{"formula": "L12 PdAu₃", "sg": "Pm3̄m", "xc": "optB86b-vdW", "formation energy [eV per atom]": -0.07, "experimental value": "PdAu3 (alloy, Fm-3m): formation enthalpy = -32 kJ/mol, or -0.082 eV/atom (298 K, direct reaction calorimetry)"}
{"formula": "pyrite-type RuS₂", "sg": "Pa3̄", "xc": "revTPSS", "formation energy [eV per atom]": -0.52, "experimental value": "formation enthalpy = -48.1 kcal/mol (298 K)"}
{"formula": "K₂CuGa₃Se₆", "sg": "C2/c", "xc": "rVV10", "formation energy [eV per atom]": -0.79}
{"formula": "ErAu₂", "sg": "I4/mmm", "xc": "PET-OMat (a learned potential that was trained on PBE), at its own relaxed structure and not DFT's", "formation energy [eV per atom]": -0.90}
{"formula": "tetragonal TiRh", "xc": "DFT (LDA)", "formation energy [eV per atom]": -0.75, "experimental value": "TiRh (phase not stated): formation enthalpy = -143 kJ/mol (calorimetry at 1400 K, high-temperature mixing calorimetry)"}
{"formula": "Ni3B", "sg": "Pnma", "xc": "DFT-r2SCAN", "formation energy [eV per atom]": -0.24, "experimental value": "formation enthalpy = -88.9 kJ/mol (orthorhombic, 298 K)"}
{"formula": "WTe2", "sg": "Pmn21", "xc": "optB86b-vdW", "formation energy [eV per atom]": -0.08, "experimental value": "formation enthalpy = -38 kJ/mol (single crystal, 298.15 K, fluorine combustion calorimetry)"}
{"formula": "NiPS3", "sg": "C2/m", "xc": "BLYP", "remark": "it relaxed far from the starting structure", "formation energy [eV per atom]": -0.21}
{"formula": "orthorhombic perovskite SmScO₃", "xc": "HSE06+D3", "formation energy [eV per atom]": -3.78}
{"formula": "KI", "sg": "Fm3̄m", "xc": "BLYP", "formation energy [eV per atom]": -1.59, "experimental value": "formation enthalpy = -327.9 kJ/mol (298 K)"}
{"formula": "Ni2B", "sg": "I4/mcm", "xc": "optB88-vdW", "formation energy [eV per atom]": -0.24, "experimental value": "formation enthalpy = -63.8 kJ/mol (tetragonal, 298 K)"}
{"formula": "Heusler Ru₂HfSn", "sg": "Fm3̄m", "xc": "DFT-PBEsol", "formation energy [eV per atom]": -0.62}
{"formula": "Ni3Sn-type LaAl₃", "sg": "P6₃/mmc", "xc": "PBE+D3", "formation energy [eV per atom]": -0.43, "experimental value": "formation enthalpy = -176 kJ/mol (powder, direct calorimetry)"}
{"formula": "chalcopyrite ZnGeAs₂", "xc": "DFT-PBEsol", "formation energy [eV per atom]": -0.13, "experimental value": "formation enthalpy = -73.2 kJ/mol"}
{"formula": "Mn₂ZnAs₂", "sg": "P3̄m1", "xc": "r2SCAN0", "formation energy [eV per atom]": -0.45}
{"formula": "B1 LiCl", "xc": "r2SCAN+D4", "formation energy [eV per atom]": -2.11, "experimental value": "formation enthalpy = -408.5 kJ/mol (compiled standard enthalpy)"}
{"formula": "D03 Fe₃Si", "xc": "LAK", "formation energy [eV per atom]": -0.03, "experimental value": "formation enthalpy = -93.8 kJ/mol (298 K)"}
{"formula": "GdPt2", "sg": "Fd-3m", "xc": "r2SCAN+D3", "formation energy [eV per atom]": -1.15, "experimental value": "formation enthalpy = -299.9 kJ/mol (powder, direct synthesis calorimetry)"}
{"formula": "monoclinic LiBO₂", "xc": "DFT (LDA)", "formation energy [eV per atom]": -2.65, "experimental value": "formation enthalpy = -1019.2 kJ/mol, or -2.6408 eV/atom (monoclinic, 298 K)"}
{"formula": "L12 ScRh₃", "xc": "optB86b-vdW", "formation energy [eV per atom]": -0.62, "experimental value": "formation enthalpy = -207 kJ/mol (give or take 0.015, by direct synthesis calorimetry)"}
{"formula": "D023 ZrAl₃", "sg": "I4/mmm", "xc": "OFR2", "formation energy [eV per atom]": -0.51, "experimental value": "formation enthalpy = -206.4 kJ/mol, or -0.5348 eV/atom (D023 tetragonal (tI16), 298 K, solution calorimetry in liquid Al)"}
{"formula": "B6P", "sg": "R-3m", "xc": "r2SCAN+D4", "formation energy [eV per atom]": -0.33, "experimental value": "formation enthalpy = -129.7 kJ/mol (298 K, from white phosphorus; uncertainty up to 25 kcal/mol; assumed Debye temperature used, vapour equilibrium)"}
{"formula": "post-perovskite CaIrO₃", "xc": "r2SCAN+rVV10, corrected for spin-orbit coupling", "formation energy [eV per atom]": -1.97}
{"formula": "D03 Mn₃Si", "xc": "vdW-DF3-opt2", "formation energy [eV per atom]": -0.34, "experimental value": "formation enthalpy = -25.6 kcal/mol, or -0.278 eV/atom (298 K)"}
{"formula": "Tl2TeBr6", "sg": "P4/mnc", "xc": "r2SCAN+rVV10, corrected for spin-orbit coupling", "formation energy [eV per atom]": -0.64}
{"formula": "chalcopyrite ZnSiP₂", "xc": "RPBE", "formation energy [eV per atom]": -0.32, "experimental value": "formation enthalpy = -123.9 kJ/mol"}
{"formula": "zinc-blende AgI", "xc": "DFT (LDA)", "formation energy [eV per atom]": -0.15, "experimental value": "formation enthalpy = -14.91 kcal/mol (zinc blende (γ))"}
{"formula": "Cr₂AlC MAX phase", "xc": "vdW-DF2", "formation energy [eV per atom]": -0.09}
{"formula": "L10 NbIr", "xc": "r2SCAN+D4", "formation energy [eV per atom]": -0.59}
{"formula": "ZrSi₂", "sg": "Cmcm", "xc": "PET-MAD (a learned potential that was trained on r2SCAN), at its own relaxed structure and not DFT's", "formation energy [eV per atom]": -0.66, "experimental value": "formation enthalpy = -159.4 kJ/mol (orthorhombic, 298 K)"}
{"formula": "SrC₂-I", "xc": "r2SCAN0", "formation energy [eV per atom]": -0.14, "experimental value": "formation enthalpy = -18 kcal/mol (298 K)"}
{"formula": "α-FeP₄", "sg": "P2₁/c", "xc": "revPBE", "formation energy [eV per atom]": -0.35}